When the calcium magnesium tungsten oxide Ca3MgW4O16 (space group #5) is calculated with PBEsol (remark: doubtful), the electron effective mass is 3.27 m0. We ran LDA on intermetallic Fe2Mn3Pt (space group #164) ((0001) in-plane biaxial strain of -1.2%) and found that its electronic density of states near the Fermi level (within about 0.2 eV) is 1.020 states/eV per atom, its spin polarization ratio near the Fermi energy is 61.90 % and its highest spin magnetic moment among all atomic sites is 2.458 μ_B. When the zirconium niobium germanide Zr2Nb2Ge3 (space group #12) is calculated with PBEsol, the electronic density of states near the Fermi level (within about 0.2 eV) is 0.439 states/eV per atom. When intermetallic HfCuGa2 (space group #63) is calculated with PET-MAD-S 1.6 (machine-learned potential), the lowest zone-center optical phonon frequency (negative if imaginary) is 79.27 cm⁻¹. When FeO4 (space group C2/c) (at 1.5 GPa) is calculated with rev-vdW-DF2, the median of the optical transition energies is 1.894 eV. We ran PBEsol on quaternary Heusler GaCoFeMn (space group #216) and found that its electronic density of states near the Fermi level (within about 0.2 eV) is 1.031 states/eV per atom, its mean Fermi velocity ⟨v_F⟩ is 1.036 10⁵ m/s, its spin polarization ratio near the Fermi energy is 90.59 % and its highest spin magnetic moment among all atomic sites is 2.427 μ_B. In the lab, Co3P2O8 (P21/c) shows a volume of 11.17 Å³/atom (diffraction). We ran HSE06 on Co3P2O8 (space group P-1) (remark: doubtful: the cell isn't fully relaxed) and found that its cell volume per atom is 11.4 Å³/atom. We ran r2SCAN on TaPt6Pb (space group P4/mmm) and found that its cell volume per atom is 16.5 Å³/atom.